Computed values

Crystal  Symmetry  Case  Method  Remark  Result  observed
hexagonal SiP2O7  P6_3/m  -1.5% (0001) biaxial strain  HSE06@PBE  -  calculated bandgap 8.24 eV  -
bct Sn  I4/mmm  -  DFT (PBE)  -  density of states within about 0.2 eV of the Fermi energy 0.543 states/eV per atom; average band velocity magnitude at EF 15.02 10⁵ m/s  -
orthorhombic NbTaO5  Pmc2_1  ε_biax = -2.25% in the (001) plane, all other strains zero  r2SCAN meta-GGA  doubtful: a control may not isolate what it is meant to, or may not be quite as described  hole effective mass (harmonic mean over directions) 4.289 m₀; strain energy 5.989 meV per atom; mean in-plane stress σ∥ (positive = tensile) -2.227 GPa  -
FeCo2Ni  C2/m  -  EAM (force field)  -  polycrystalline shear modulus in the Voigt-Reuss-Hill approximation 57.54 GPa; isotropic Young's modulus in the Voigt–Reuss–Hill (VRH) scheme 154.5 GPa; Voigt-Reuss-Hill Poisson ratio ν_VRH 0.342; longitudinal sound speed in the polycrystalline material 5.269 km/s; transverse elastic wave velocity in the polycrystal 2.579 km/s; elastic Debye temperature θD 386.0 K  -
rhombohedral NiPtCu2  R3m  -  MACE-MPA-0 (machine-learned potential)  -  single-crystal elastic constant C44 57.80 GPa; Voigt-Reuss-Hill Poisson ratio ν_VRH 0.326; longitudinal sound speed in the polycrystalline material 4.697 km/s; transverse elastic wave velocity in the polycrystal 2.387 km/s; elastic Debye temperature θD 339.3 K  -
Hg  P6/mmm  -  DFT (PBE)  doubtful  average volume per atom 28.8 Å³/atom  Hg (P21/c): volume 45.13 Å³/atom (diffraction)
hexagonal ordered Hg0.5Zn0.5  P-6m2  -  DFT (PBEsol)  -  calculated bandgap 0.00 eV  -
tetragonal V6Na3N11  P4bm  -3% uniaxial deformation along [100]  r2SCAN+D3(BJ)  -  electron effective mass 1.96 m₀  -
hexagonal Nb2TaN3  P-6m2  +0.75% (0001) biaxial strain  DFT (PBEsol)  -  density of states within about 0.2 eV of the Fermi energy 0.098 states/eV per atom; strain energy 2.772 meV per atom; mean in-plane stress σ∥ (positive = tensile) 5.742 GPa  -
tetragonal InSc2YN4  I-4m2  +0.8% uniaxial deformation along [110]  DFT (PBEsol)  -  cell parameter a 4.644 Å; c 9.220 Å; volumetric mass density 5.840 g cm⁻³; mean distance to the closest neighbouring atom 2.240 Å; shortest Y–neighbor distance in the first coordination shell 2.324 Å; distance from yttrium to the furthest atom in its first coordination sphere 2.384 Å  -
Ti3VWC5  R3m  -  PET-OMat-S (machine-learned potential)  -  E_f -0.64 eV per atom  -
hexagonal ordered Sn0.5Si0.5C  P6_3mc  -  r2SCAN meta-GGA  -  E_f 0.34 eV per atom  -
orthorhombic BiSrO2I  Cmcm  -1.5% axial strain along [100] at fixed cross-section  r2SCAN meta-GGA  -  electron effective mass 0.55 m₀  -
cubic PtHf  Pm-3m  using the HfRu cell parameters  DFT (PBE)  -  incompressibility 256 GPa  -
orthorhombic BrF3  Cmc2_1  -  PBE+D3(BJ)  -  c 6.025 Å; volumetric mass density 3.349 g cm⁻³; mean distance to the closest neighbouring atom 1.877 Å; shortest F–neighbor distance in the first coordination shell 1.806 Å; distance from fluorine to the furthest atom in its first coordination sphere 2.143 Å  a = 5.315, b = 7.305, c = 6.624 Å (diffraction, on the paper's own axes)
monoclinic Sn3Si4C5Ge2  Cm  -0.8% (001) biaxial strain  DFT (PBEsol)  -  density of states within about 0.4 eV of the Fermi energy 0.176 states/eV per atom; strain energy 1.476 meV per atom; mean in-plane stress σ∥ (positive = tensile) -1.868 GPa  -
anatase TiO2  I4_1/amd  -  PET-OMat-S (machine-learned potential)  -  lowest q = 0 optical phonon frequency ν_opt (minus sign if imaginary) 100.6 1/cm  -
rhombohedral PbBi  R-3m  -  r2SCAN meta-GGA  doubtful  density of states within about 0.2 eV of the Fermi energy 0.668 states/eV per atom  -
hexagonal WMoP2I2  P-6m2  pressurized to 4 GPa  PBE+D3(BJ)  -  volume change -4.789 %  -
V2WN3  P-62c  -  rev-vdW-DF2  -  calculated bandgap 0.00 eV  -
tsumoite (BiTe)  -  under +3% shear between [0001] and [1-100]  PBE+D4  -  strain energy 3.821 meV per atom; shear component of the stress tensor 1.232 GPa  -
monoclinic V2SrF10  C2  -  PBE+U  -  E_f -3.34 eV per atom  -
HfZr2TiO8  Cmmm  -  DFT (PBE)  -  cell parameter a 6.812 Å; unit-cell edge length b 6.842 Å; c 6.372 Å; volumetric mass density 6.002 g cm⁻³; mean distance to the closest neighbouring atom 2.036 Å; shortest Zr–neighbor distance in the first coordination shell 2.097 Å  -
orthorhombic W3TaS8  Pmm2  -1% (010) biaxial strain  GFN1-xTB (tight binding)  -  density of states within about 0.4 eV of the Fermi energy 0.351 states/eV per atom; strain energy 2.406 meV per atom; mean in-plane stress σ∥ (positive = tensile) -2.362 GPa  -